Computed values

| Crystal | Symmetry | Case | Theory | Result | experiment |
|---|---|---|---|---|---|
| C15b MgCu₄Sn | - | uniaxially strained by +1.5% along [110], zero transverse strain | DFT-PBE | average nearest-neighbor distance ⟨dNN⟩ 2.644 Å; shortest Cu nearest-neighbour distance 2.493 Å; d_max from Cu to its first coordination shell 2.558 Å | - |
| Hf₃Ti₂N₅ | No. 12 | (100)-plane biaxial strain: +1.5% | DFT-PBE | volume per atom 11.2 Å³ per atom | - |
| La₂GeBr₂ | No. 166 | lattice fixed to that of La₂GeI₂ | DFT-HSE06 | calculated band gap 0.75 eV | - |
| WTi₃Si₃Ge | No. 6 | ε_biax = +2.4% in the (001) plane, all other strains zero | RPBE+SOC | mean density of states in a window of roughly ±0.2 eV centred on EF 0.595 states/eV per atom | - |
| GaAlAs₂ | No. 156 | - | GW (G0W0@LDA) | calculated lowest direct bandgap 1.252 eV | - |
| SmRuSi | P4/nmm | +1.6% biaxial strain in the (001) plane | LDA (VWN) | magnetization M 2.00 Bohr magnetons per atom | unstrained SmRuSi (P4/nmm): saturation moment per atom 0.05 μB (magnetization) |
| NbW3Se4Te4 | P3m1 | - | rVV10 | formation energy per atom -0.28 eV atom⁻¹ | - |
| BaCa₂PAs | No. 99 | - | GW (G0W0@PBE) | calculated band gap 2.34 eV | - |
| WMoTe₄ | No. 164 | (0001)-plane biaxial strain: -0.8% | rev-vdW-DF2 | directionally averaged hole effective mass (harmonic mean) 0.578 m0; strain-induced change in total energy 1.633 meV/atom; average in-plane stress (tensile positive) -1.252 GPa | - |
| Ba₃SrSi₈ | No. 65 | - | DFT-r2SCAN | mean density of states in a window of roughly ±0.4 eV centred on EF 0.504 states/eV per atom | - |
| RuCoAl₂ | No. 123 | - | DFT-r2SCAN | mean density of states in a window of roughly ±0.2 eV centred on EF 0.434 states/eV per atom; ⟨vF⟩ 5.343 10⁵ m/s | - |
| TiSnS₄ | No. 82 | uniaxially strained by +3% along [001], zero transverse strain | HSE03 | calculated lowest direct bandgap 1.907 eV | - |